{"formula": "Ca2Rh3In", "sg": "P63/mmc, hexagonal", "case": "spin-orbit: if heavy", "xc": "r2SCAN with the coupling to phonons", "electronic heat capacity coefficient calculated with r2SCAN, after any correction for spin-orbit interaction [mJ/(mol K²)]": 11.26}
{"formula": "Nb3TeBr3Cl4", "sg": "P3m1, trigonal", "xc": "r2SCAN+D4", "formation energy from the elements [eV per atom]": -1.3}
{"formula": "YAg2Zn2GaTe2O12(101)", "sg": "I41/acd, tetragonal", "xc": "r²SCAN", "remark": "may be polar", "γ_surf [J m⁻²]": 1.1}
{"formula": "chalcopyrite BeGeN2", "xc": "HSE", "calculated minimum vertical gap between the valence and conduction bands [eV]": 4.52, "observed": "BeGeN2 (Pmc21): band gap 4.9 eV (powder, diffuse reflectance)"}
{"formula": "GdOBr", "sg": "P4/nmm, tetragonal", "xc": "r2SCAN+rVV10", "bulk modulus [GPa]": 40}
{"formula": "CaHgO2", "sg": "R-3m, rhombohedral", "xc": "r2SCANh", "clamped-ion dielectric permittivity ε(∞)": 3.74, "frequency of the lowest Γ-point optical mode [cm^-1]": 121, "highest zone-centre vibrational frequency including the LO shift [cm^-1]": 751}
{"formula": "SrNd2B15H2", "sg": "I4/mmm, tetragonal", "xc": "r²SCAN", "plasma energy (minimum over polarisation directions) [eV]": 1.89, "intermediate principal plasma energy normalized to the largest": 1, "solar absorptance α_s (flat surface) [%]": 53, "visible light transmittance of a film 10 nm thick [%]": 79, "localised surface plasmon Q factor (−ε_1/ε_2) for 633 nm light": 0.00, "optical reflectivity at a wavelength of 633 nm [%]": 9}
{"formula": "SnGeO3", "sg": "R-3", "xc": "r2SCAN+rVV10", "bulk modulus [GPa]": 48}
{"formula": "HgCd3Sb3As2P3", "sg": "P21, monoclinic", "xc": "Boltzmann equation in r2SCAN", "average lattice thermal conductivity at 300 K from the Boltzmann transport equation with r2SCAN [W/m-K]": 2.46, "r2SCAN BTE phonon thermal conductivity κ_ph in the direction of poorest heat conduction at 300 K [W/m-K]": 2.11, "lattice thermal conductivity anisotropy ratio κ_max/κ_min at 300 K (BTE, r2SCAN)": 1.27, "r2SCAN Boltzmann-equation mean phonon linewidth relative to frequency at 300 K [%]": 1.53, "Wigner coherence term as a fraction of the total lattice thermal conductivity at 300 K (r2SCAN, Boltzmann transport) [%]": 3.19}
{"formula": "HgBe3Te4", "sg": "I-42m, tetragonal", "xc": "HSEsol", "total magnetic moment per atom [Bohr magnetons per atom]": 0.0}
{"formula": "SmRh3O6", "sg": "C2/m, monoclinic", "xc": "r²SCAN", "remark": "4f moments left out", "total magnetic moment per atom [Bohr magnetons per atom]": 0.0}
{"formula": "Sn5Sb6", "sg": "P4/nmm, tetragonal", "xc": "r²SCAN", "density ρ [g cm⁻³]": 6.72, "ΔE vs. competing phases [meV per atom]": 34, "cohesive energy (E_coh) [eV per atom]": 2.85, "total DOS at the Fermi energy [per eV per atom]": 0.35}
{"formula": "ordered BeTe0.8Se0.2", "sg": "R3m, rhombohedral", "xc": "r2SCAN+rVV10", "total magnetic moment per atom [Bohr magnetons per atom]": 0.0}
{"formula": "Nb5O8F7", "sg": "C2/m, monoclinic", "xc": "r2SCAN+rVV10", "charge-current spin polarization P_j (majority spin positive) [%]": 7, "v_F (rms) [10⁵ m/s]": 4.04, "lowest plasma frequency ω_p along any direction [eV]": 2.22, "resistivity scaling figure of merit ρ_0 × λ [10⁻¹⁶ Ω m²]": 26.1, "best-axis resistivity scaling figure of merit ρ_0 × λ [10⁻¹⁶ Ω m²]": 19.9, "resistivity–mean free path product along the least favorable axis [10⁻¹⁶ Ω m²]": 39.2}
{"formula": "Ga3AlP4", "sg": "I-42m", "xc": "HSE", "BTE-calculated κ_latt in the direction of easiest heat flow at 300 K (DFT-HSE06) [W/m-K]": 58.77}
{"formula": "Cs6Ta5ReOCl4F30", "sg": "P1", "case": "(100) surface", "xc": "r2SCAN+rVV10", "γ_surf [J m⁻²]": 0.2}
{"formula": "MgAl4Ti5N10", "sg": "P3m1, trigonal", "xc": "r²SCAN", "volume per atom [A^3/atom]": 10}
{"formula": "Zn2AsI", "sg": "I-42d, tetragonal", "xc": "r2SCAN+rVV10", "volume per atom [A^3/atom]": 27}
{"formula": "Al3O3(PO4)", "sg": "P31m, trigonal", "xc": "r²SCAN", "total magnetic moment per atom [Bohr magnetons per atom]": 0.0}
{"formula": "La2MgS3", "sg": "P-3m1", "xc": "r2SCAN+rVV10", "density ρ [g cm⁻³]": 4.84, "ΔE vs. competing phases [meV per atom]": 87, "cohesive energy (E_coh) [eV per atom]": 5.37, "total DOS at the Fermi energy [per eV per atom]": 0.26}
{"formula": "RbBa2Zr2N4F", "sg": "I4/mmm", "xc": "r²SCAN", "bulk modulus [GPa]": 76}
{"formula": "Zn(OH)2·H2O", "sg": "P1, triclinic", "xc": "r²SCAN", "frequency of the lowest Γ-point optical mode [cm^-1]": 79, "highest zone-centre vibrational frequency including the LO shift [cm^-1]": 3693, "mean wavenumber of the polar vibrational modes [cm^-1]": 181}
{"formula": "WB2S4", "sg": "P63/mmc, hexagonal", "xc": "r2SCAN+rVV10", "density ρ [g cm⁻³]": 5.01, "ΔE vs. competing phases [meV per atom]": 17, "cohesive energy (E_coh) [eV per atom]": 5.41}
{"formula": "TiNbO3N", "sg": "P21", "xc": "r²SCAN", "density ρ [g cm⁻³]": 5.47, "ΔE vs. competing phases [meV per atom]": 54, "cohesive energy (E_coh) [eV per atom]": 6.67}